compound, space group, case, functional, remark, result, experimental value
r-BN, R3m, +1% biaxial strain in the (0001) plane, LDA, -, computed band gap 3.85 eV, "unstrained BN (3-layer polytype, R3m): optical gap 5.95 eV (8 K, micro-photoluminescence)"
BaAuSi3, I4mm, -, PBEsol, -, phonon-limited resistivity at 300 K 15.9 μΩ cm, -
BSCl, P21/m, -, vdW-DF3-opt1, without LO-TO splitting, highest zone-center phonon 911 cm⁻¹, -
PdAuIn2, Fm-3m, -, PET-OMat-S (machine-learned potential), -, formation energy -0.29 eV per atom, -
cotunnite HfO2, Pnma, under biaxial strain of -1.2% in the (001) plane, r2SCAN+SOC, -, computed smallest direct gap 3.902 eV, "unstrained HfO2 (monoclinic, P21/c): smallest direct gap 5.61 eV (powder, 300 K, diffuse reflectance)"
LaGaOTe2, Pca21, -, r²SCAN, -, formation energy -1.78 eV per atom, -
Ca2ZnGa, Fm-3m, on the lattice of Ca2AuGa, PBEsol+D3, -, density of states within about 0.2 eV of the Fermi level 0.551 states/eV per atom; mean Fermi velocity 6.736 10⁵ m/s, -
BaSr3S4, P4/mmm, -, PBEsol, -, static dielectric constant 12.9, -
RuCoAl2, Fm-3m, -, PBEsol, -, "density of states within about 0.2 eV of the Fermi level 0.602 states/eV per atom; mean Fermi velocity 4.406 10⁵ m/s; Drude plasma energy (mean over directions) 5.673 eV; resistivity times mean free path, ρλ (mean over directions) 9.777 10⁻¹⁶ Ω m²", -
Rb2TiCl4Br2, I4/mmm, under biaxial strain of +0.8% in the (001) plane, HSE06, without LO-TO splitting, highest zone-center phonon 336 cm⁻¹, -
RbMg4SbBi2, P4/mmm, -, r2SCAN+D3(BJ)-ATM, -, electron effective mass 0.37 electron masses, -
stannite Cu2MnSnSe4, I-42m, +1% biaxial strain in the (001) plane, HSE06, -, volume 24.3 Å³ per atom, -
TaNb2CN2, Amm2, -, AM05, -, volume 10.9 Å³ per atom, -
1T-SiTe2, -, cell parameters taken from AsTe2, r²SCAN, doubtful, mean Fermi velocity 7.352 10⁵ m/s, -
Ba3MgSe4, Pm-3m, -, PBEsol, -, formation energy -1.69 eV per atom, -
Ag4SnSb, P4mm, -, OFR2, -, formation energy 0.04 eV per atom, -